According to DFT-r2SCAN, AlOsO4 (I4_1md) has a maximum altermagnetic spin splitting of 0.80 eV, a mean altermagnetic spin-splitting energy ⟨ΔE⟩ of 0.204 eV and an energy of the lowest non-altermagnetic order relative to the lowest altermagnetic order of 36.0 meV per magnetic atom.
According to r²SCAN+rVV10, V2Au3P3 (Pmmn) (remark: the magnetic order is undecided) has a magnetic moment of 0.04 μ_B/atom.
According to r²SCANh, Na2Ti3Cl8 (R3m) (no spin) has an average volume per atom of 21.5 A^3/atom. Experiment gives Na2Ti3Cl8 (R3m) a volume of 22.04 Å³/atom (diffraction).
According to a photovoltaic cell's simulation (drift-diffusion, with G0W0's gap and AMSET on r²SCAN's bands), In3Te4I (C2) (light: sun, lifetime: 1, gap: G0W0, bands: semilocal) has a solar cell efficiency of 18.1 %, a Voc (solar illumination) of 1.00 V, a short-circuit current per unit incident power under solar illumination of 222 mA/W and a FF under sunlight of 81 %.
At the DFT-r2SCAN level, HfAgIn (F-43m) shows a magnetic moment of 0.00 μ_B/atom.
At the DFT-r2SCAN level, pyrite CoS2 shows a volumetric mass density of 4.84 g/cm^3, a ΔE vs. competing phases of -29 meV per atom, a crystal binding energy relative to isolated atoms of 4.01 eV/atom and a DOS(EF) of 0.32 per eV per atom. Measurements on it find a density of 4.8213 g/cm³ (300 K).
According to DFT-r2SCAN, SrNiAg (P2_1/m) has a volumetric mass density of 5.72 g/cm^3, a ΔE vs. competing phases of 53 meV per atom, a crystal binding energy relative to isolated atoms of 3.25 eV/atom and a DOS(EF) of 0.65 per eV per atom.
At the r²SCAN+U level, CuNiO2 (C2/m) shows a volumetric mass density of 6.65 g/cm^3 and a ΔE vs. competing phases of 31 meV per atom.
At the HSE06+D3 level, AgRuO(PO4) (P2_12_12_1) shows a formation energy per atom of -1.42 eV/atom.
At the r²SCAN+rVV10 level, BiIn3Te6 (R-3m) shows a volumetric mass density of 6.88 g/cm^3, a ΔE vs. competing phases of 39 meV per atom, a crystal binding energy relative to isolated atoms of 2.89 eV/atom and a DOS(EF) of 0.20 per eV per atom.
According to DFT-r2SCAN, GaHf3N5 (Pm) has an average volume per atom of 12.8 A^3/atom.
At the DFT-r2SCAN level, ZnSiO2 (P1) shows a volumetric mass density of 3.68 g/cm^3, a ΔE vs. competing phases of 30 meV per atom, a crystal binding energy relative to isolated atoms of 5.19 eV/atom and a DOS(EF) of 0.06 per eV per atom.
According to DFT-r2SCAN, Fe2AlB2(101) surface (Cmmm) has a surface energy γ of 2.30 J m-2.
According to r²SCAN+rVV10, NiSi2Sb (P-3) has a volumetric mass density of 5.27 g/cm^3, a ΔE vs. competing phases of 79 meV per atom, a crystal binding energy relative to isolated atoms of 4.53 eV/atom and a DOS(EF) of 0.30 per eV per atom.
At the r²SCAN+rVV10 level, AgAu2NpSe6 (C2/m) (remark: the magnetic order is undecided) shows a magnetic moment of 0.00 μ_B/atom.
At the AFQMC on the volume (with the RPA's size correction) level, cubic GeTe shows a bulk modulus from auxiliary-field quantum Monte Carlo of 53 GPa, a V0 (AFQMC) of 26.91 A^3/atom and an auxiliary-field quantum Monte Carlo correction to the volume of 2.5 %. As measured, it has a volume of 27.16 Å³/atom (diffraction). As measured, GeTe (rhombohedral, R3m) has a bulk modulus of 38.7 GPa (ceramic, 300 K, derived from ultrasonic sound velocities).
At the DFT-r2SCAN level, Mn3Rh4Ge (R-3m) shows a magnetic moment of 0.00 μ_B/atom.
According to r²SCAN+rVV10, Ti2VSiP5 (Pnma) has an average volume per atom of 13.7 A^3/atom.
At the DFT-PBEsol level, Nb3MnZn2C (Fd-3m) shows a volumetric mass density of 8.22 g/cm^3, a ΔE vs. competing phases of 67 meV per atom and a DOS(EF) of 0.50 per eV per atom.
According to r²SCAN+U, CoScZrO5 (Pbca) has a calculated energy band gap of 2.93 eV.
At the DFT-r2SCAN level, La2AlN3 (Pnma) shows an average volume per atom of 15.1 A^3/atom.
At the DFT-r2SCAN level, Ba5Ta4O15 (P-3m1) shows a volumetric mass density of 7.94 g/cm^3, a ΔE vs. competing phases of -41 meV per atom and a crystal binding energy relative to isolated atoms of 6.84 eV/atom.
According to DFT-r2SCAN, AlZr3N5 (P2_1/m) has a formation energy per atom of -1.72 eV/atom.
According to DFT-r2SCAN, MnAl2 (P4/mmm) has a magnetic moment of 0.00 μ_B/atom.